Calculated properties

Calculations on the (11-20) surface of CuZnSSe (P3m1) (5.7 Å film) with PBE yield an electron work function of 5.6 eV. With LDA, we obtain for a (0 1 0)-oriented CrFeTe2 surface (Imm2, orthorhombic) (d_slab = 11.4 Å) an electron work function of 4.8 eV. With PBEsol, we obtain for a (1 1 0)-oriented TiAu4 surface (I4/m, tetragonal) (d_slab = 4.6 Å) an electron work function of 4.8 eV. With AM05, we obtain for a (1 0 1)-oriented SrCo2As2 surface (I4/mmm, tetragonal) (d_slab = 3.8 Å) an electron work function of 4.3 eV. With PBEsol, we obtain for a (11-20)-oriented FePdSi4 surface (R-3m, rhombohedral) (d_slab = 7.5 Å) an electron work function of 4.8 eV. Calculations on a substitutional calcium impurity at the yttrium site (Ca_Y) in a sheet of YInSSe2 (14.3% Ca-doped) with WC (remark: doubtful) yield an electron work function of 7.1 eV. With r2SCAN, we obtain for the (110) surface of L10 NiFe (P4/mmm) (7.0 Å film) an electron work function of 4.6 eV. With vdW-DF-cx, we obtain for a (0001)-oriented hcp copper surface (d_slab = 6.3 Å) an electron work function of 4.9 eV. In experiments on Cu (Fm-3m), the work function is 4.65 eV (clean metal electrode). With LDA, we obtain for a (1 0 0)-oriented rutile molybdenum dioxide surface (d_slab = 9.3 Å) (remark: doubtful) an electron work function of 4.8 eV. In the lab, MoO2 (monoclinic distorted rutile, P21/c) shows a work function of 5.15 eV (VLEED). With r²SCAN+rVV10, we obtain for a (0 0 1)-oriented Fe4Co surface (I4/mmm, tetragonal) (d_slab = 7.1 Å) an electron work function of 3.8 eV. With r2SCAN, we obtain for a (11-20)-oriented Mo3CrN4 surface (P-6m2, hexagonal) (d_slab = 5.6 Å) (remark: doubtful) an electron work function of 4.2 eV. With WC, we obtain for the (0 0 1) surface of titanium (Ti) (Fm-3m, cubic) (d_slab = 12.3 Å) an electron work function of 4.1 eV. When Ti (P63/mmc) is measured, the work function is 4.33 eV (clean surface in vacuum). With PBE, we obtain for a 2D sheet of ordered TiS0.5Te1.5 an electron work function of 4.6 eV. With PBE, we obtain for a (1 0 0)-oriented NbSiAs surface (P4/nmm, tetragonal) (d_slab = 7.0 Å) an electron work function of 4.4 eV. Calculations on a (0 0 1)-oriented rock-salt scandium monocarbide surface (Fm-3m, cubic) (d_slab = 18.5 Å) with r2SCAN yield an electron work function of 4.3 eV. With PBE, we obtain for a (001) surface slab of nickel monoboride (NiB) (≈9 Å thick, B → Al substitution at the outermost B sites) an electron work function of 3.9 eV.